GW (G0W0@PBEsol) predicts that zinc-blende GaN (F-43m, no. 216) (biaxially strained by +1% in the (110) plane) has a computed energy band gap of 2.72 eV. In the lab, unstrained GaN (zincblende, F-43m) shows a band gap of 3.23 eV (direct, modulated photoreflectance). PBEsol predicts that HfTi3O8 (Cmmm) has a computed energy band gap of 1.92 eV. HSE06@PBE predicts that α-GaPO4 (P3121, no. 152) (biaxially strained by +0.75% in the (0001) plane) has a computed energy band gap of 6.27 eV. In the lab, unstrained GaPO4 (P3121) shows a band gap of 7.1 eV. GLLB-SC gives Ge3Sn3N8 (P-6, no. 174) a computed energy band gap of 1.68 eV. HSE06@PBE gives Al2O3 (R3m) a computed energy band gap of 5.76 eV. Measurements on Al2O3 (α, R-3c) find a band gap of 8.8 eV (300 K). HSE06@PBE gives In3GaP4 (P-43m, no. 215) ((001) biaxial strain, ε∥ = -3%, ε⊥ = 0) a computed energy band gap of 1.90 eV. Measurements on In0.75Ga0.25P (P63mc) find a band gap of 1.6 eV (nanostructure, 10 K, photoluminescence assigned to band-to-band emission). PBE gives Ta5SbAs3 (Cm, no. 8) (biaxially strained by +2% in the (001) plane) a computed energy band gap of 0.00 eV. GW (G0W0@PBEsol) predicts that sulvanite-type Cu3TaS4 (P-43m, no. 215) has a computed energy band gap of 2.75 eV. In the lab, it shows a band gap of 2.75 eV (sulvanite). rev-vdW-DF2 predicts that Mo4Se7Te (Cm) (-1% uniaxial strain along [001]) has a computed energy band gap of 0.77 eV. r2SCAN gives Zr2MoRu3Si3 (Amm2) (+0.75% biaxial strain in the (001) plane) a computed energy band gap of 0.00 eV. PBE+D3(BJ) gives CdSe (P-6m2, no. 187) a computed energy band gap of 0.00 eV. As measured, CdSe (P63mc) has a band gap of 1.74 eV (300 K). PBEsol predicts that ZnSiN2 (P-6m2, no. 187) (under 6 GPa pressure) has a computed energy band gap of 0.00 eV. HSE06@PBE predicts that cubic BaSnO3 (Pm-3m, no. 221) has a computed energy band gap of 2.50 eV. In the lab, it shows a band gap of 2.99 eV (cubic perovskite, single crystal, 298 K, indirect, melt-grown, undoped, optical absorption). GLLB-SC gives Hf2SeSH4 (P4/mmm, no. 123) a computed energy band gap of 1.11 eV. PBE0 gives In2AlSbAs2 (P3m1) (+0.8% biaxial strain in the (0001) plane) a computed energy band gap of 0.00 eV. PBE gives Li2MgSi2O6 (R-3, no. 148) (under 9 GPa pressure) a computed energy band gap of 6.53 eV. r2SCAN gives a sheet of H2FeO2 (-0.5% biaxial strain in its plane) a computed energy band gap of 0.16 eV. LDA predicts that Ba2TiO4 (I4/mmm) (on the lattice of Ba2HfO4) has a computed energy band gap of 1.61 eV. HSE06+D3(BJ) gives BaSe (Fm-3m, no. 225) (lattice parameters set to SrSe values) a computed energy band gap of 2.55 eV. When unstrained BaSe (NaCl structure, Fm-3m) is measured, the band gap is 3.42 eV (2 K, indirect, X-Gamma). HSE06@PBE gives GeSiO4 (I41md, no. 109) a computed energy band gap of 4.99 eV. HSE06@PBE gives WGePbO6 (P2) (on the lattice of ZrGePbO6) a computed energy band gap of 4.30 eV. LDA predicts that BiAsSTe2 (R3m, no. 160) has a computed energy band gap of 0.00 eV. HSE06@PBE predicts that LiSbO2 (Pmma, no. 51) (biaxially strained by +2% in the (001) plane) has a computed energy band gap of 2.47 eV. vdW-DF-cx gives PbCdSe2 (P3m1, no. 156) a computed energy band gap of 0.85 eV.